Compound	Space group	Functional	Result	experiment
ScSe	P63mc	DFT-r2SCAN	mean atomic volume 27.3 Å^3/atom	ScSe (Fm-3m): volume 20.09 Å³/atom (diffraction)
tetragonal VCo₃Al₂	No. 123	DFT (LDA)	average DOS within approximately ±0.2 eV of the Fermi level 0.968 states/eV per atom; spin polarisation in the vicinity of the Fermi level 37.38 %; largest on-site spin moment 0.571 μ_B	-